Calculated properties

Ru3Ir4Co (space group Amm2, No. 38) by DFT-r2SCAN => unit-cell parameter a 3.784 Å, cell parameter along the b axis 7.578 Å, cell length c 7.561 Å, mass per unit volume 17.33 g/cc, avg. NN distance rNN 2.635 Å, shortest center-to-vertex distance in the Co coordination polyhedron 2.640 Å
NbCr2Se5S (space group Cm, No. 8) by rev-vdW-DF2 => unit-cell parameter a 13.19 Å, cell parameter along the b axis 3.471 Å, cell length c 8.251 Å, mass per unit volume 5.736 g/cc, avg. NN distance rNN 2.444 Å, angle between the a and c axes of the conventional cell 107.0 degrees
Co6AlGa (space group P4/mmm), +0.75% biaxial strain in the (110) plane by DFT-PBEsol => unit-cell parameter a 3.617 Å, cell length c 6.739 Å, mass per unit volume 8.485 g/cc, avg. NN distance rNN 2.471 Å, shortest center-to-vertex distance in the Ga coordination polyhedron 2.471 Å, maximum first-shell bond length around gallium 2.577 Å
Hg3Zn3SSe5 (space group P3m1, No. 156), +3.6% biaxial strain in the (0001) plane by DFT-r2SCAN => unit-cell parameter a 4.288 Å, cell length c 20.12 Å, mass per unit volume 6.349 g/cc, avg. NN distance rNN 2.533 Å, shortest center-to-vertex distance in the Zn coordination polyhedron 2.461 Å, maximum first-shell bond length around zinc 2.571 Å
HfVSe4 (space group P21/m, No. 11), no spin by rev-vdW-DF2 => unit-cell parameter a 8.614 Å, cell parameter along the b axis 3.527 Å, cell length c 8.758 Å, mass per unit volume 6.807 g/cc, avg. NN distance rNN 2.546 Å
Rh4CoAl5 (space group P4/mmm, No. 123) by DFT-r2SCAN => unit-cell parameter a 2.959 Å, cell length c 14.69 Å, mass per unit volume 7.819 g/cc, avg. NN distance rNN 2.541 Å
Cd3HgSe2Te2 (space group Amm2) by DFT-HSE06 => unit-cell parameter a 4.505 Å, cell parameter along the b axis 9.003 Å, cell length c 12.69 Å, mass per unit volume 6.136 g/cc, avg. NN distance rNN 2.721 Å
B11 TiAg, +0.8% uniaxial strain along [110] by DFT-r2SCAN => unit-cell parameter a 2.904 Å, cell length c 8.137 Å, mass per unit volume 7.535 g/cc, avg. NN distance rNN 2.843 Å, shortest center-to-vertex distance in the Ti coordination polyhedron 2.781 Å, maximum first-shell bond length around titanium 2.939 Å [measured: unstrained TiAg (P4/nmm): a = 2.903 Å]
Mn2Cu2N (space group P4/mmm, No. 123) by DFT-PBEsol => unit-cell parameter a 3.855 Å, cell length c 3.751 Å, mass per unit volume 7.475 g/cc, avg. NN distance rNN 2.059 Å
Sc2Ge2Te7 (space group C2/m, No. 12) by DFT-PBEsol => unit-cell parameter a 9.645 Å, cell parameter along the b axis 11.53 Å, cell length c 6.645 Å, mass per unit volume 5.137 g/cc, avg. NN distance rNN 2.681 Å, angle between the a and c axes of the conventional cell 99.17 degrees
SrMgSi (space group Pnma, No. 62), -2% uniaxial strain along [100] by DFT-HSE06 => unit-cell parameter a 7.647 Å, cell parameter along the b axis 4.592 Å, cell length c 8.521 Å, mass per unit volume 3.107 g/cc, avg. NN distance rNN 2.934 Å, shortest center-to-vertex distance in the Mg coordination polyhedron 2.790 Å
Sc2ZrNiCu2Al3 (space group Amm2, No. 38), +1.5% biaxial strain in the (100) plane by DFT-r2SCAN => unit-cell parameter a 3.469 Å, cell parameter along the b axis 12.16 Å, cell length c 6.963 Å, mass per unit volume 5.063 g/cc, avg. NN distance rNN 2.595 Å, shortest center-to-vertex distance in the Sc coordination polyhedron 2.735 Å